Simulation summary

Q: What does r2SCAN give for Pt3PdGe2Si2 (Pm)?
A: The shortest bond length from Pt to its first coordination sphere is 2.395 Å and the longest Pt bond length in the first coordination shell is 3.110 Å.

Task: estimate the PET-OMAD-S (machine-learned potential) result for HfMo5CN5 (P3m1) (-3% biaxial strain in the (11-20) plane).
Answer: cell volume per atom 9.8 Å³ per atom

Q: What does MACE-MPA-0 (machine-learned potential) give for the sodium copper chloride Na₃CuCl₄ (P4̄3m, no. 215)?
A: The formation energy per atom is -1.50 eV/atom.

Task: estimate the GW (G₀W₀@PBEsol) result for tetragonal perovskite lead titanium oxide (+3% uniaxial deformation along [100], cell otherwise fixed).
Answer: computed direct gap Eg,dir 4.582 eV

Q: What does PBE give for nickel?
A: The C12 is 157.0 GPa, the C44 is 127.6 GPa, the largest atomic spin magnetic moment is 0.607 μ_B, the ν_VRH is 0.295, the polycrystalline longitudinal elastic wave velocity vl is 5.974 km s⁻¹ and the transverse sound velocity vt of the polycrystalline aggregate is 3.223 km s⁻¹.
Experiment gives it a C12 of 150.8 GPa (fcc), a C44 of 124 GPa (298 K), an ordered moment of 0.62 μB (for Ni, neutron scattering), a Poisson's ratio of 0.3 (annealed), a longitudinal speed of sound of 6040 m/s, or 6.04 km/s (298 K) and a transverse speed of sound of 2.972 km/s (commercially pure).

Task: estimate the MS2 result for MgAgAl₂ intermetallic (P6̄m2, no. 187) (external pressure of 6 GPa).
Answer: mean density of states in a window of roughly ±0.2 eV centred on EF 0.423 states/eV per atom and avg. Fermi velocity vF 9.698 10⁵ m/s

Task: estimate the PBE result for ordered SnS₀.₂Se₀.₄Te₀.₄ (Imm2, no. 44) (under biaxial strain of +1% in the (100) plane).
Answer: strain energy per atom 1.199 meV atom⁻¹ and mean in-plane normal stress in the tension-positive convention 0.623 GPa

Task: estimate the PBE result for sodium lanthanum titanate (Imm2, no. 44).
Answer: ΔE (vs. P4/mmm phase) 12.06 meV atom⁻¹

Q: What does r2SCAN give for VFeO₂F₂ (Pmc2₁, no. 26)?
A: The largest atomic spin magnetic moment is 4.040 μ_B.

Q: What does PBE give for CsLaSeTe (Pmm2, no. 25)?
A: The density is 3.686 g/cm3, the average nearest-neighbor distance ⟨dNN⟩ is 3.117 Å, the a-axis lattice constant is 4.820 Å, the b lattice parameter is 5.115 Å, the c lattice constant is 8.740 Å and the mean bond length between the La site and its 4 nearest neighbours is 2.999 Å.

Q: What does EAM (force field) give for CsCl-type MgPd (Pm3̄m, no. 221) (remark: without LO-TO splitting)?
A: The highest Γ-point phonon frequency is 279 1/cm.

Q: What does PBEsol0 give for LiReO4 (Fd-3m)?
A: The computed direct gap Eg,dir is 6.312 eV.

Task: estimate the RPBE+D3+SOC result for a two-dimensional structure of BeSiCTe.
Answer: computed VBM–CBM gap 0.00 eV

Q: What does PBEsol give for PtNi3GeSi3 (Pm) (+2% biaxial strain in the (001) plane)?
A: The mean density of states in a window of roughly ±0.2 eV centred on EF is 0.276 states/eV per atom, the strain energy per atom is 8.858 meV atom⁻¹ and the mean in-plane normal stress in the tension-positive convention is 5.365 GPa.

Task: estimate the PBEsol result for the calcium cobalt tin oxide CaCo₂SnO₆ (R32, no. 155).
Answer: cell volume per atom 9.8 Å³ per atom

Task: estimate the PBE result for ordered CdSe₀.₅Te₀.₅ (R3m, no. 160) (under biaxial strain of -2% in the (0001) plane).
Answer: lattice strain Δd/d0 of the (0001) planes 1.605 %